formula, symmetry, case, method, remark, result, measured
MgHg2S3, Cc, +2.4% uniaxial strain along [010], HSE06, -, lowest ω_opt(Γ) (< 0 if imaginary) 27.25 cm⁻¹, -
monoclinic CaMn2Sb2, "P21/m, #11", same cell size and shape as CaMn2Bi2, PBEsol, -, nearest-neighbor distance averaged over all atoms 2.807 Å; average Sb-site bond length (first coordination sphere) 2.868 Å, -
InGaS3, P21/m, -, MVS, -, calculated VBM–CBM gap 2.65 eV, InGaS3 (P61): band gap = 2.73 eV (imaging spectroscopic ellipsometry)
trigonal Sr3Hf2PbO9, "P-3m1, #164", same cell size and shape as Ba3Hf2PbO9, r2SCAN, -, nearest-neighbor distance averaged over all atoms 2.261 Å; mean bond length between the Sr site and its 12 nearest neighbours 2.978 Å, -
tetragonal MgY2Rh, "P4/mmm, #123", -, PBEsol, -, "(ρλ)_ab 11.82 10⁻¹⁶ Ω m²; ρ_0 × λ (∥ c) 14.91 10⁻¹⁶ Ω m²; VRH Poisson's ratio 0.333; polycrystalline longitudinal sound velocity 3.961 km s⁻¹; speed of sound (shear waves, polycrystal) 1.981 km s⁻¹; θ_D^el 231.7 K", -
tetragonal Sn3Ge5, "P-4m2, #115", "biaxial ε_∥ = +0.75%, (110) plane", r2SCAN, -, volume per atom 27.5 A^3/atom, -
monoclinic HfTi4S10, "C2/m, #12", "+1.6% (001) biaxial strain, out-of-plane dimension fixed", LDA, doubtful: the gap is so narrow that the bands may be crossed or inverted, calculated smallest direct gap 0.215 eV, -
cubic Ba3GeO, "Pm-3m, #221", -, MACE-MPA-0 (machine-learned potential), -, volume per atom 31.4 A^3/atom, -
tetragonal HgPbS2, "P-4m2, #115", at a pressure of 1.5 GPa, PBE0+SOC, without LO-TO splitting, top zone-centre optical mode 269 cm⁻¹, -
Mn2CoAl, F-43m, +1% uniaxial strain along [001], HSE06, -, magnetic moment 2.02 Bohr magnetons per atom, "unstrained Mn2CoAl (inverse Heusler, F-43m): saturation moment per atom = 0.5 μB"
Hf2InO, R3m, -, PBEsol, -, volume per atom 16.4 A^3/atom, -
rhombohedral ScCd2BiO6, "R3, #146", -, HSE06, -, calculated VBM–CBM gap 2.63 eV, -